We ran TASK on orthorhombic HfSnS₄ (Pmc2₁) and found that its electron effective mass is 0.45 electron masses.
We ran PET-OMat-S+D3(BJ) (machine-learned potential) on trigonal AlPSiS (P3m1) and found that its formation energy is -0.54 eV per atom.
When monoclinic BeSnPBi (Cc) is calculated with HSE06 hybrid DFT, the volume is 24.4 Å³ per atom.
We ran r2SCAN+D3(BJ) on rhombohedral Ru₅Rh (R32) and found that its density of states within about 0.2 eV of the Fermi level is 0.868 states/eV per atom.
When cubic Ta₂VFe (Pm-3m) is calculated with r2SCAN meta-GGA, the volume is 14.7 Å³ per atom.
When monoclinic Cu₃InP₂O₈ (C2/m) is calculated with HSE06 hybrid DFT, the mean distance from Cu to its 2 nearest neighbours is 2.069 Å.
When tetragonal Fe₅Al₄Si (110) (P4/mmm) (8.0-Å-thick slab) is calculated with GGA-PBEsol, the work function is 4.73 eV.
We ran GGA-PBEsol on tetragonal Ba₂Sr₂P₂O (I4/mmm) and found that its volume is 27.6 Å³ per atom.
When tetragonal SnZn₂Sb₂ (100) (I4cm) (12.5-Å-thick slab) is calculated with GGA-PBEsol, the mean distance to the nearest neighbour is 2.673 Å, the distance between the film's outermost nuclei is 11.63 Å and the shortest distance between two atoms is 2.540 Å.
When cubic TaFe (110) (Pm-3m) (10.7-Å-thick slab) is calculated with HSE06 hybrid DFT, the computed band gap is 0.00 eV.
We ran optPBE-vdW on a zinc-on-gold substitution (Zn_Au) in tetragonal Ba₂Pd₄AuGe₃ (P-4m2) (substitution level 1/4) and found that its density of states within about 0.4 eV of the Fermi level is 0.530 states/eV per atom.
When tetragonal Sc₂Cu₂Bi (P4/mbm) is calculated with r2SCAN meta-GGA, the lattice constant a is 6.965 Å, the lattice constant c is 3.903 Å, the density is 7.472 g/cm³, the mean distance to the nearest neighbour is 2.629 Å and the shortest distance between two atoms is 2.383 Å.
We ran PET-OMat-S (machine-learned potential) on a sodium-on-cadmium substitution (Na_Cd) in chalcopyrite CdGeP₂ (I-42d) (substitution level 1/10) and found that its substitution energy is 0.39 eV.
We ran r2SCAN+SOC on the (11-20) surface of LaPt4CuGa2 (R-3m) (10.6 Å film) and found that its density of states within about 0.2 eV of the Fermi level is 0.414 states/eV per atom.
We ran HISS on triclinic BaSr₂CrF₈ (110) (P-1) (7.1-Å-thick slab) and found that its magnetic moment is 0.33 μB per atom.
When cubic KNa₂P (110) (Fm-3m) (7.6-Å-thick slab) is calculated with HSE06 hybrid DFT, the computed smallest direct gap is 0.640 eV.
We ran HSE06 hybrid DFT on Nb substituting for Mn in L12 MnPt3 (Pm-3m) (1 in 8) and found that its spin polarisation near the Fermi level is 5.84 %, its net spin moment of the cell is 37.92 μB and its largest spin moment on one atom is 4.394 μB.
We ran MACE-MPA-0 (machine-learned potential) on HfNbN2 (Pbcm) (remark: without LO-TO splitting) and found that its highest zone-center phonon is 624 cm⁻¹.
When undoped AgAlSe2 (I-42d) is measured, the band gap is 2.7 eV (powder, diffuse reflectance). When a germanium-on-selenium substitution (Ge_Se) in chalcopyrite AgAlSe₂ (substitution level 1/16) is calculated with HSE06 hybrid DFT, the computed widest gap near the Fermi level is 1.116 eV and the computed gap between filled and empty levels is 1.116 eV.
We ran r2SCAN meta-GGA on Rb2Au2SeTe (Amm2) (remark: doubtful: the cells may differ in a second way, such as a distortion that only some of them made, so their differences needn't come from the stated change) and found that its computed smallest direct gap is 2.313 eV.
When trigonal ordered Cs₀.₅Rb₀.₅CdP (11-20) (P-3m1) (8.8-Å-thick slab) is calculated with mBEEF, the computed band gap is 1.38 eV.
We ran PET-OMat-S (machine-learned potential) on FeIrPt6 (I4/mmm) and found that its elastic constant C44 is 91.10 GPa, its Poisson's ratio (Hill average) is 0.292, its longitudinal speed of sound in a polycrystal is 3.772 km/s, its transverse speed of sound in a polycrystal is 2.045 km/s and its elastic Debye temperature is 275.0 K.
When the neutral chromium vacancy (V_Cr) (site 3 of 3) in monoclinic KCr₅Se₈ (C2/m) (28-atom simulation cell) is calculated with r2SCAN+rVV10, the net spin moment of the cell is 24 μB and the largest spin moment on one atom is 3.034 μB.
We ran AM05 on Sn3CuAg2 (R-3c) (remark: doubtful: it includes the strain energy of another functional's geometry) and found that its formation energy is 0.02 eV per atom.
We ran GGA-PBEsol on trigonal Cs₃F₂Cl (11-20) (P-3m1) (11.0-Å-thick slab) and found that its computed smallest direct gap is 4.151 eV.
We ran r2SCAN meta-GGA on a titanium-on-scandium substitution (Ti_Sc) (site 2 of 2) in rhombohedral ordered Sc₀.₄Ga₀.₄Al₀.₂N (R3m) (substitution level 1/8) and found that its computed widest gap near the Fermi level is 1.551 eV and its computed gap between filled and empty levels is 0.000 eV.
We ran r2SCAN meta-GGA on hcp Hf (0001) (15.0-Å-thick slab) and found that its surface energy is 1.95 J/m².
We ran TM on YRh2Sn (P4/mmm) and found that its density of states within about 0.4 eV of the Fermi level is 0.600 states/eV per atom.
When tetragonal ScMnRuSi₂ (I-4m2) is calculated with r2SCAN+rVV10, the density of states within about 0.4 eV of the Fermi level is 0.362 states/eV per atom, the spin polarisation near the Fermi level is 14.92 % and the largest spin moment on one atom is 2.941 μB.
We ran mBEEF on neutral antisite strontium on the cesium sublattice (Sr_Cs) (14-fold site) in tetragonal ordered CsSrAs₀.₅Sb₀.₅ (P4mm) (24-atom simulation cell) and found that its largest spin moment on one atom is 0.029 μB.
When SrCuInSeS2 (Cmc21) is calculated with GGA-PBEsol, the electron effective mass is 0.15 electron masses.
In the lab, CrB2 (P6/mmm) shows an ordered moment of 0.5 μB (for Cr, in a cycloidal order, by neutron scattering, on a very thin sample). We ran DFT-LDA on AlB2-type CrB2 (P6/mmm) and found that its density of states within about 0.2 eV of the Fermi level is 0.900 states/eV per atom, its mean Fermi velocity is 2.552 10⁵ m/s, its spin polarisation near the Fermi level is 57.78 % and its largest spin moment on one atom is 0.811 μB.